DFT results

Sc3CdGa2 in P4/mmm by PET-OMAD-S (machine-learned potential) → V/N 19 Å^3/atom
PtCu₂Al in F4̄3m by LAK → V/N 14 Å^3/atom
NaCaP in F4̄3m by PBEsol → V/N 25 Å^3/atom
SrCaPdGa in Amm2 by PBEsol → V/N 27 Å^3/atom
Pt₅InAs in P4/mmm by TM → V/N 16 Å^3/atom
In₂TeSe in Cm, [010] axis strained uniaxially by +1% by rVV10 (remark: doubtful: it relaxed to a cell whose proportions differ from the given one's by over 8%) → V/N 31 Å^3/atom
B₄As₃P in Cm by PET-OMAD-S (machine-learned potential) → V/N 13 Å^3/atom
bismuth sulfochloride in P2₁/m by SCAN+rVV10 → V/N 28 Å^3/atom [experiment: BiSCl (Pnma): volume = 25.33 Å³/atom (diffraction)]
germanium selenide in I4/mmm, 2 GPa by optB88-vdW → V/N 23 Å^3/atom [experiment: GeSe (Pnma) at ambient pressure: volume = 22.91 Å³/atom (diffraction)]
Mg₂CaBN₃ in P6₃/mmc, -1.5% biaxial strain parallel to (0001) by LAK → V/N 14 Å^3/atom
TiW₂Ga in P4/mmm by r2SCAN-L → V/N 16 Å^3/atom
MgIn₂GeN₄ in I4̄2m by PET-OMAD-S (machine-learned potential) → V/N 14 Å^3/atom
SrIrO₆I in P312 by PBEsol → V/N 14 Å^3/atom
Sn₂Zn₂SeTe₃ in R3m by rVV10 → V/N 30 Å^3/atom
CsSrSb in P4/nmm by PBEsol → V/N 46 Å^3/atom
Hf₄Nb₄ZnIn in Cmmm by MACE-MPA-0 (machine-learned potential) → V/N 20 Å^3/atom
Ti₃Rh in Fm3̄m by LAK (remark: not the ground state; doubtful: the cells may be in different spin or electronic states, so their differences needn't come from the stated change) → V/N 17 Å^3/atom
HgTe in F-43m by Stillinger-Weber (force field) → V/N 34 Å^3/atom [experiment: volume = 33.50 Å³/atom (diffraction)]
Pt₃CuAl₂ in P3m1, +3.6% biaxial strain parallel to (0001) by EAM (force field) (remark: doubtful: it relaxed to a cell whose proportions differ from the given one's by over 8%) → V/N 15 Å^3/atom
Ta₂ZrWC₃ in R3m by PET-OMat-S (machine-learned potential) → V/N 13 Å^3/atom
Mg₅PdGa in P4/mmm by BLYP → V/N 21 Å^3/atom
HfZrMoN3 in P63mc by PBEsol → V/N 11 Å^3/atom
C₂BiSbO₆ in R3m by rVV10 → V/N 14 Å^3/atom
Pt₂MgGa in P4/mmm by HISS+SOC → V/N 15 Å^3/atom